Simulation summary

We ran PBEsol on RuNi3Si2 (P-3m1) (remark: doubtful: the average over energy may be far from the value at the Fermi level itself, and can even change the other way) and found that its average DOS within approximately ±0.2 eV of the Fermi level is 0.589 states/eV per atom.

As measured, Bi2Te2S (R-3m) has a band gap of 0.22 eV (polycrystal, from the Seebeck coefficient against temperature). When rhombohedral Bi2Te2S (R-3m, #166) is calculated with HSE06, the theoretical minimum direct band gap is 0.491 eV.

We ran PBE on orthorhombic ordered In0.2Ga0.6Al0.2Sb (Imm2, #44) (-2.4% (001) biaxial strain) and found that its maximum first-shell In–neighbour separation r_max is 2.815 Å and its out-of-plane strain ε_⊥ for the (001) orientation is 2.167 %.

When Ru2PtAg (P3m1) (+3% biaxial strain in the (0001) plane) is calculated with r2SCAN, the average volume per atom is 15 Å^3/atom.

When CdZnO2 (R3m) (+1% biaxial strain in the (0001) plane) is calculated with PBEsol, the lattice parameter a is 3.388 Å, the lattice parameter c is 16.81 Å, the density is 6.254 g/cm3, the mean distance to the closest neighbouring atom is 2.018 Å, the d_min(Cd–first shell) is 2.156 Å and the maximum first-shell Cd–neighbour separation r_max is 2.187 Å.

In experiments on PbSb2O6 (P-31m), the optical gap is 3.54 eV (taking the edge as indirect, at an unstated temperature, by diffuse reflectance, on a powder). When PbSb2O6 (P-31m) is calculated with PBE, the theoretical bandgap is 1.9 eV.

In experiments on AuMnSb (F-43m), the ordered moment is 4.2 μB (for Mn). We ran PBE on AuMnSb (I-4m2) and found that its average DOS within approximately ±0.4 eV of the Fermi level is 0.265 states/eV per atom and its maximum local spin moment is 4.082 Bohr magnetons.

When Ag2YInSe4 (I-4) is calculated with SevenNet-l3i5 (machine-learned potential), the formation enthalpy is -0.7 eV/atom.